DFT-LDA run on zircon LuVO4, ε = +2.4% along [001], all other strain components zero finished: calculated smallest direct gap = 2.771 eV; vs experimental value: unstrained LuVO4 (I41/amd): band gap 3.87 eV (luminescence excitation spectra)
r2SCAN+D3(BJ)-ATM run on CaSiF6 [R-3] (remark: doubtful) finished: hole mass (harmonic mean over directions) = 7.845 m_e
HSE06+D3 run on As4Se3SBr4 [Cm] finished: mean distance from Se to its 3 nearest neighbours = 2.580 Å, mean distance from S to its 3 nearest neighbours = 2.437 Å
r2SCAN+D3(BJ)-ATM run on Sc3In3GaN7 [R3m] finished: hole mass (harmonic mean over directions) = 0.495 m_e
vdW-DF2 run on TiPtTe4 [P-3m1] (remark: without LO-TO splitting) finished: highest zone-center phonon frequency = 215 cm-1
N12 run on ZrPd2 [I4/mmm] finished: volume = 16.9 Å³/atom
MACE-MPA-0 (machine-learned potential) run on Hf3Fe2Ni [P4/mmm] finished: shear modulus (Hill average) = 61.06 GPa, Young's modulus (Hill average) = 159.0 GPa, elastic constant C11 = 233.8 GPa, elastic constant C12 = 83.55 GPa, elastic constant C13 = 89.90 GPa, elastic constant C33 = 208.6 GPa
DFT (PBEsol) run on YTi3Al8 [R3m] (remark: doubtful) finished: resistivity from phonons at 300 K (in the basal plane) = 44.12 μΩ cm, resistivity from phonons at 300 K (along c) = 49.42 μΩ cm, electron-phonon coupling constant λ = 0.160, electrons' mean free path at 300 K = 7.272 nm
r2SCAN meta-GGA run on rock-salt BaO, +3% shear, axes [001] and [110] finished: lowest optical phonon at the zone centre (negative if imaginary) = 103.1 cm⁻¹
HSE06 hybrid DFT run on Ba2LuTaO6 [Fm-3m] (remark: without LO-TO splitting) finished: highest zone-center phonon frequency = 837 cm-1
MACE-MPA-0+D3(BJ) (machine-learned potential) run on CCl2F2 [Fdd2] (remark: doubtful: it relaxed to a cell whose proportions differ from the given one's by over 8%) finished: volume = 20.4 Å³/atom
r2SCAN+rVV10 run on CaPbCl2I2 [P-1] finished: hole mass (harmonic mean over directions) = 1.405 m_e, shear modulus (Hill average) = 5.03 GPa, Young's modulus (Hill average) = 13.47 GPa, Poisson's ratio (Hill average) = 0.339, longitudinal speed of sound in a polycrystal = 2.155 km/s
HSE06 hybrid DFT run on AgSn2 [Fm-3m], +0.8% isotropic strain within the (111) plane (remark: doubtful) finished: density of states within about 0.2 eV of the Fermi level = 0.487 states/eV per atom, mean Fermi velocity = 11.21 10⁵ m/s
SevenNet-0 (machine-learned potential) run on D1a WNi4 finished: formation energy = -0.17 eV/atom
PET-OMAD-S (machine-learned potential) run on Ti4CAs2N [P-3m1] (remark: without LO-TO splitting) finished: highest zone-center phonon frequency = 600 cm-1
PET-OMat-S (machine-learned potential) run on ordered Ta1.5Nb0.5GaB [Cm] finished: shear modulus (Hill average) = 95.26 GPa, Young's modulus (Hill average) = 239.5 GPa, highest zone-centre vibration of the computed cell = 691.5 cm⁻¹, energy of mixing from Ta2GaB and Nb2GaB in the R3m structure = 1.633 meV/atom, Poisson's ratio (Hill average) = 0.257, longitudinal speed of sound in a polycrystal = 5.186 km/s
r2SCAN meta-GGA run on CaAuO2 [C2/m] finished: bulk modulus = 105 GPa
r2SCAN meta-GGA run on Na2Li2SnO4 [C2/m] (remark: without LO-TO splitting) finished: highest zone-center phonon frequency = 606 cm-1
SevenNet-l3i5 (machine-learned potential) run on Ba2CaPbTe4 [P2/m] (remark: without LO-TO splitting) finished: highest zone-center phonon frequency = 144 cm-1
r2SCAN meta-GGA run on CdZnSnSe4 [I-4] finished: formation energy = -0.63 eV/atom
optPBE-vdW run on SrCuO2 [Cmcm], -3% isotropic strain within the (010) plane finished: energy relative to the unstrained cell = 13.46 meV/atom, mean in-plane stress, positive in tension = -4.846 GPa
PET-OMat-S (machine-learned potential) run on HfAu2Cu [P4/mmm] finished: lowest optical phonon at the zone centre (negative if imaginary) = 73.63 cm⁻¹
r2SCAN+D3(BJ) run on IBr [P21/c] (remark: doubtful: it relaxed to a cell whose proportions differ from the given one's by over 8%) finished: lowest optical phonon at the zone centre (negative if imaginary) = 17.11 cm⁻¹
HSE06 hybrid DFT run on PdSnSb [F-43m] finished: formation energy = -0.38 eV/atom